First-principles data

At the vdW-DF3-opt1 level, Cs3Rb3H3BrCl2 (space group Cm) shows a cell volume per atom of 33.4 Å³/atom. At the MACE-MPA-0 (machine-learned potential) level, ordered Sn<sub>0.5</sub>Ge<sub>0.25</sub>Si<sub>0.25</sub> (space group C2/m) shows a cell volume per atom of 27.7 Å³/atom. According to vdW-DF-cx, BiPtTe (space group Pmn2<sub>1</sub>) has a cell volume per atom of 26.4 Å³/atom. At the HSE12s level, Pd<sub>2</sub>V (space group Immm) (under uniaxial strain of -1.6% in the [001] direction) shows a cell volume per atom of 13.9 Å³/atom. Experimentally, unstrained Pd2V (Immm) has a volume of 14.18 Å³/atom (diffraction). At the r2SCAN+D3(BJ) level, Pt<sub>3</sub>SeS<sub>3</sub>Te<sub>2</sub> (space group P3m1) (biaxially strained by +2.4% in the (0001) plane) shows a cell volume per atom of 20.6 Å³/atom. At the HSE level, Zr<sub>4</sub>C<sub>5</sub> (space group I4/m) shows a cell volume per atom of 14.3 Å³/atom. According to BEEF-vdW, KInI2 (space group R3m) has a cell volume per atom of 47.4 Å³/atom. At the HSE06+D3(BJ) level, HgSe (space group Pnma) shows a cell volume per atom of 26.4 Å³/atom. Experimentally, HgSe (F-43m) has a volume of 27.98 Å³/atom (diffraction). At the rVV10 level, Pt<sub>2</sub>TaS<sub>3</sub>Te<sub>3</sub> (space group Cm) shows a cell volume per atom of 23.8 Å³/atom. According to MS-PBEl, ordered Zr<sub>0.5</sub>Ti<sub>1.5</sub>N (space group Imma) (under an applied pressure of 8 GPa) has a cell volume per atom of 12.9 Å³/atom. At the Stillinger-Weber (force field) level, ZnHgSTe (space group I2<sub>1</sub>2<sub>1</sub>2<sub>1</sub>) shows a cell volume per atom of 26.5 Å³/atom. According to PET-OMat-S (machine-learned potential), Cu2CdTiS4 (space group I-42m) (-1% uniaxial strain along [100]) has a cell volume per atom of 20.5 Å³/atom.